DFT results

Li2PdIn (F-43m), -2% uniaxial strain along [111] | PET-OMat-S (machine-learned potential) | energy relative to the unstrained cell: 1.805 meV/atom | uniaxial stress, positive in tension: -1.825 GPa
ordered Ga0.6Al0.4Sb0.6As0.4 (R3m) | AM05 | energy of formation: -0.20 eV/atom
beta-silicon carbide | PBEsol | energy of formation: -0.28 eV/atom; vs experiment: formation enthalpy -62.7 kJ/mol (3C, 298 K)
FeCoNi2B4 (Pmm2), Pmm2 order with 20% unlike pairs | MACE-MPA-0 (machine-learned potential) | volume: 7.9 Å³/atom
VNiSi (F-43m) | SevenNet-l3i5 (machine-learned potential) | bulk modulus: 265 GPa
CuSn2Zn3O6 (Pmm2), at 6 GPa | PBE+D3(BJ) | density of states within about 0.4 eV of the Fermi level: 0.175 states/eV per atom
ordered LiFeP0.5As0.5 (P4mm), (110) biaxial strain, ε = +2% | MACE-MPA-0 (machine-learned potential) | volume: 14.4 Å³/atom
Cu2CoGa (Fm-3m) | r²SCAN | density of states within about 0.2 eV of the Fermi level: 0.874 states/eV per atom | mean Fermi velocity: 3.012 10⁵ m/s | spin polarisation near the Fermi level: -64.16 % | largest spin moment on one atom: 1.429 μB
Ni3Ag3Al2 (Pmm2), +2% biaxial strain in (001), no Poisson relaxation | PBEsol | density of states within about 0.2 eV of the Fermi level: 0.603 states/eV per atom
TiMoNi2Si2 (Pmc21) | PBE | density of states within about 0.4 eV of the Fermi level: 0.629 states/eV per atom
Cr2PtSe2Te4 (P3m1) | rev-vdW-DF2 | net moment: 0.58 μB/atom
ordered Si1.5Sn0.25Ge0.25C (P1) | optB88-vdW | density of states within about 0.4 eV of the Fermi level: 0.198 states/eV per atom
NaY2Zn8In (Pmm2), +0.8% strain applied along the [001] axis | PBE | lattice constant a: 4.480 Å | lattice constant b: 6.666 Å | lattice constant c: 7.834 Å | density: 5.952 g/cm³ | mean distance to the nearest neighbour: 2.745 Å | shortest distance from Zn to its first shell of neighbours: 2.581 Å
trititanium pentoxide (C2/m), (100) biaxial strain, ε = +1% | LDA | density of states within about 0.4 eV of the Fermi level: 0.413 states/eV per atom
MgZn5O6 (R3), (0001) biaxial strain, ε = -2% | PBE | lattice constant a: 5.580 Å | lattice constant c: 16.15 Å | density: 5.117 g/cm³ | mean distance to the nearest neighbour: 1.981 Å | shortest distance from O to its first shell of neighbours: 1.966 Å | longest distance from O to its first shell of neighbours: 2.005 Å
ordered Sn0.5Si0.5O2 (Cmmm), -0.8% strain applied along the [100] axis | GW (G₀W₀@PBE) | computed smallest direct gap: 4.224 eV
Ni2AgSn (Fm-3m) | r²SCAN | volume: 14.3 Å³/atom
β-bismuth monoiodide | r²SCAN+D3(BJ) (remark: doubtful) | hole mass (harmonic mean over directions): 0.494 m_e
rhombohedral lithium niobate (R3c), (11-20) biaxial strain, ε = -3% | GLLB-SC (remark: doubtful) | mean electron mass: 1.32 m_e
ordered SrHf0.5Ti0.5O3 (P4/mmm), (001) biaxial strain, ε = +1.5% | PBEsol | energy relative to the unstrained cell: 6.671 meV/atom | mean in-plane stress, positive in tension: 5.608 GPa
barium titanate (Amm2), (001) biaxial strain, ε = +1.2% | GW (G₀W₀@PBE) | computed smallest direct gap: 4.180 eV; vs experiment: unstrained BaTiO3 (tetragonal, P4mm): smallest direct gap 3.05 eV (single crystal, 298 K, from k^2 extrapolation, optical absorption edge)
GST124, sheet, ε = +2% along the shortest lattice translation, zero transverse strain | PBE | electron affinity: 4.31 eV
RuRh4Al5 (P4/m) | PBEsol | volume: 13.1 Å³/atom
CdMnTe2 (Cm), +1.5% biaxial strain in the (001) plane | PBEsol | computed band gap: 0.91 eV; vs experiment: unstrained CdMnTe2 (alloy, F-43m): band gap 2.1 eV (293 K, optical absorption edge)
MgPb2S2Se (P3m1), lattice parameters set to MgCd2S2Se values | HSEsol | computed band gap: 0.73 eV
Hf2ZrGe3N8 (P1) | r²SCAN+D3(BJ)-ATM (remark: doubtful: it includes the strain energy of another functional's geometry) | energy of formation: -0.82 eV/atom
Ta5Ge3 (P63/mcm) | PBEsol (remark: doubtful) | density of states within about 0.4 eV of the Fermi level: 0.638 states/eV per atom
BaSr2Ti3O9 (P-3m1) | SevenNet-0 (machine-learned potential) | energy of formation: -3.16 eV/atom
RuCo3GeSi3 (R3), (0001) biaxial strain, ε = -1.5% | PET-OMat-S (machine-learned potential) | volume: 11.7 Å³/atom
TaNbCN (Pm), -1.5% strain applied along the [100] axis | r²SCAN | density of states within about 0.2 eV of the Fermi level: 0.547 states/eV per atom | energy relative to the unstrained cell: 1.312 meV/atom | uniaxial stress, positive in tension: -1.963 GPa
Sn (Pm-3m) | r²SCAN+D3(BJ) | volume: 28.0 Å³/atom; vs experiment: Sn (I41/amd): volume 27.06 Å³/atom (298 K, diffraction)
Mg3Sb2As2P2 (Cmm2), +0.5% strain applied along the [010] axis | r²SCAN | longest distance from As to its first shell of neighbours: 2.795 Å | mean transverse strain: -0.174 %